Computed values

| formula | space group | system | method | remark | result | observed |
|---|---|---|---|---|---|---|
| AgAuGeO<sub>2</sub> | C2/c | on the lattice of AgAuSnO2 | B1WC | - | calculated bandgap energy 2.25 eV | - |
| UAs<sub>2</sub> | P4/nmm | - | hybrid DFT (HSE06) | doubtful | cell volume per atom 22.0 Å3/atom | volume 21.15 Å³/atom (diffraction) |
| IrCu11 | C2/m | - | DFT (PBEsol) | - | compression modulus 182 GPa | - |
| NiP<sub>2</sub> | Pa-3 | on the lattice of PtP2 | PET-MAD-S 1.6 (machine-learned potential) | - | Hill shear modulus 65.78 GPa; E<sub>Hill</sub> 142.7 GPa; stiffness matrix element C11 174.8 GPa; stiffness matrix element C12 -1.43 GPa; stiffness matrix element C44 54.00 GPa; Poisson's ratio (Voigt–Reuss–Hill average) 0.085 | - |